GdCuAl3 (I4mm): theory against experiment

Plasma energy. Calculations give 4.31 eV with r2SCAN. Experiment gives 3.38 eV (in the basal plane, 295 K, Drude-Lorentz fit of reflectivity) and 3.31 eV (in the basal plane, 13 K, Drude-Lorentz fit of reflectivity).

Lattice constant a. Calculations give 4.131 Å with PBEsol. Experiment gives 4.141 Å (single crystal, single-crystal X-ray diffraction).

Lattice constant c. Calculations give 10.56 Å with PBEsol. Measurements give 10.623 Å (single crystal, single-crystal X-ray diffraction).